Calculated properties

Cu3InO6 [C2/m] by BLYP (remark: doubtful: the run may have ended in a false, metastable or unconverged electronic or spin state) -> largest local magnetic moment (spin contribution) 0.000 Bohr magnetons
HfMoO4 [I41/amd], (110) surface, 3.5 Å film by r2SCAN+D3(BJ)-ATM -> largest local magnetic moment (spin contribution) 1.244 Bohr magnetons
AcCuF6 [No. 166] by HSE12 -> largest local magnetic moment (spin contribution) 1.263 Bohr magnetons
NiVO4(110) slab [No. 15], 9.0 Å slab by EV93 -> largest local magnetic moment (spin contribution) 1.606 Bohr magnetons
K2MnGeF6 [No. 148] by PBEsol -> largest local magnetic moment (spin contribution) 4.293 Bohr magnetons
K2NaMnCl6 [No. 87] by r2SCAN -> largest local magnetic moment (spin contribution) 3.746 Bohr magnetons
K2NiO2, (110) surface slab, around 11 Å in thickness by HSE06 -> largest local magnetic moment (spin contribution) 1.460 Bohr magnetons
Ge2OF4 [Cc], neutral F vacancy (site 1 of 4), 28-atom cell by HSE06 (remark: doubtful: differences from other cells or methods may come from unequal k-meshes, smearings or other settings) -> largest local magnetic moment (spin contribution) 0.374 Bohr magnetons
FeC6N6H8O2 [No. 12] by rVV10 -> largest local magnetic moment (spin contribution) 3.485 Bohr magnetons
Ba2Cu2CoO2S2 [No. 139], neutral interstitial helium atom, 36 atoms per supercell by HSE12 -> largest local magnetic moment (spin contribution) 2.613 Bohr magnetons
MnCr2O8 [No. 147], 2D slab, 1-layer by LDA -> largest local magnetic moment (spin contribution) 2.670 Bohr magnetons
DyAg2In(110) slab [No. 225], 4.9 Å slab by PBEsol+SOC -> largest local magnetic moment (spin contribution) 4.373 Bohr magnetons, largest absolute orbital contribution to an atom's magnetic moment 2.744 Bohr magnetons
nickel tungstate (NiWO4) [No. 12] by TASK -> largest local magnetic moment (spin contribution) 1.705 Bohr magnetons; vs measured: NiWO4 (P2/c): ordered moment = 2.25 μB (for Ni, by neutron diffraction, on a single crystal)
Ba3CaRu2O9 [P63/mmc] by HSE06 (remark: not the ground state; doubtful) -> largest local magnetic moment (spin contribution) 1.157 Bohr magnetons
RbTlLiMnH6 [No. 156] by rSCAN -> largest local magnetic moment (spin contribution) 2.057 Bohr magnetons
Mn2CoAl [No. 216] by PBEsol+SOC (remark: doubtful: the moment doesn't fit the electron count, so bands are partly filled on this k-mesh) -> largest local magnetic moment (spin contribution) 3.049 Bohr magnetons, largest absolute orbital contribution to an atom's magnetic moment 0.059 Bohr magnetons
KEuPdO3 [No. 12] by HSE06 -> largest local magnetic moment (spin contribution) 5.976 Bohr magnetons
H2CuSe2O6 [No. 14], silver atom occupying a copper lattice site, 1-in-4 replacement by LC-ωPBE (remark: not the ground state) -> largest local magnetic moment (spin contribution) 0.771 Bohr magnetons
AgCoF4 [No. 10] by PBEsol -> largest local magnetic moment (spin contribution) 2.905 Bohr magnetons
AgMnBr3(110) slab [No. 12], 11.5 Å slab by PBEsol (remark: doubtful: the result may have an error that comes from the set-up or the analysis) -> largest local magnetic moment (spin contribution) 4.461 Bohr magnetons
Cd3Zn4O7 [R3m], neutral Cd vacancy (site 2 of 3), 42-atom cell by r2SCAN+rVV10 -> largest local magnetic moment (spin contribution) 0.474 Bohr magnetons
ZnFePO5 [No. 2] by r2SCAN -> largest local magnetic moment (spin contribution) 3.944 Bohr magnetons
TiVO4 [Imm2], (010) surface, 7.5 Å film by r2SCAN -> largest local magnetic moment (spin contribution) 0.825 Bohr magnetons
H4MnO2Br2 [C2/m] by MS1 (remark: not the ground state) -> largest local magnetic moment (spin contribution) 4.564 Bohr magnetons
MnFe2Ni2 [No. 123], chromium atom occupying an iron lattice site (next to 4 Fe, 4 Mn and 4 Ni), x_Cr = 12.5% by MS0 -> largest local magnetic moment (spin contribution) 3.633 Bohr magnetons
B2 ScCo(110) slab, 8.7 Å slab by LDA -> largest local magnetic moment (spin contribution) 0.195 Bohr magnetons
FeBi2SnO6 [P21/c], (010) surface, 6.0 Å film by r2SCAN -> largest local magnetic moment (spin contribution) 3.429 Bohr magnetons
BaCoF6 [R-3m], (11-20) surface, 10.9 Å film by r2SCAN+rVV10 -> largest local magnetic moment (spin contribution) 3.470 Bohr magnetons
Ba6RuOsN6O [R3] by r2SCAN -> largest local magnetic moment (spin contribution) 0.741 Bohr magnetons, mixing energy relative to Ba6Os2N6O and Ba6Ru2N6O in the R-3 structure -3.370 meV/atom
LiNd2O3H(010) slab [No. 71], 3.6 Å slab by r2SCAN -> largest local magnetic moment (spin contribution) 2.879 Bohr magnetons
Rb2PdSSe [No. 36], neutral rubidium-site vacancy (9-fold site), 30 atoms per supercell by SCAN+rVV10 -> largest local magnetic moment (spin contribution) 0.117 Bohr magnetons
CrRu2Sn [No. 166] by r2SCAN -> largest local magnetic moment (spin contribution) 2.633 Bohr magnetons